Calculated properties

We ran MACE-MPA-0 (machine-learned potential) on BiO$_{6}$Pb$_{2}$Ta [P4/mmm, tetragonal] and found that its volume is 15.6 Å³/atom. We ran rev-vdW-DF2 on CZr [R3m, rhombohedral] and found that its volume is 13.3 Å³/atom. In the lab, CZr (Fm-3m) shows a volume of 12.98 Å³/atom (298 K, diffraction).